First-principles data

* Ga2AlPSb2 in I-4m2: DD-PBE0 calculated largest spacing between adjacent energy levels near the Fermi level 0.895 eV, calculated ε(lowest unoccupied) − ε(highest occupied) 0.895 eV
* CuI, sheet: hybrid DFT (HSE06) calculated largest spacing between adjacent energy levels near the Fermi level 3.427 eV, calculated ε(lowest unoccupied) − ε(highest occupied) 3.427 eV
* spinel GeCu2O4 in I41/amd, Se_O, 1 in 16: B3PW91 calculated largest spacing between adjacent energy levels near the Fermi level 2.141 eV, calculated ε(lowest unoccupied) − ε(highest occupied) 2.141 eV, total magnetization of the cell 0.000 Bohr magnetons, largest local spin magnetic moment μ_spin 0.707 Bohr magnetons
* fergusonite LaNbO4, Ru_Nb, 25% Ru: B3PW91 (remark: doubtful) calculated largest spacing between adjacent energy levels near the Fermi level 2.104 eV [measured: LaNbO4 (C2/c): optical gap = 4.35 eV (from a fit that allows for excitons, at an unstated temperature, by diffuse reflectance, on a powder)]
* LaCoN3 in C2/m, Fe_Co, 8.33% Fe: r2SCAN+rVV10 (remark: doubtful: the cells may be in different spin or electronic states, so their differences needn't come from the stated change) calculated largest spacing between adjacent energy levels near the Fermi level 0.675 eV, calculated ε(lowest unoccupied) − ε(highest occupied) 0.675 eV
* CuFeSe2 in P-42m: HISS calculated largest spacing between adjacent energy levels near the Fermi level 1.541 eV, calculated ε(lowest unoccupied) − ε(highest occupied) 1.541 eV, largest local spin magnetic moment μ_spin 3.802 Bohr magnetons
* LuScHfO5 in Cmc21: hybrid DFT (HSE06) calculated largest spacing between adjacent energy levels near the Fermi level 6.395 eV, calculated ε(lowest unoccupied) − ε(highest occupied) 6.395 eV
* MgGa2Se2Te2 in P1, Ca_Mg, 1 in 5: PBE0 calculated largest spacing between adjacent energy levels near the Fermi level 3.113 eV, calculated ε(lowest unoccupied) − ε(highest occupied) 3.113 eV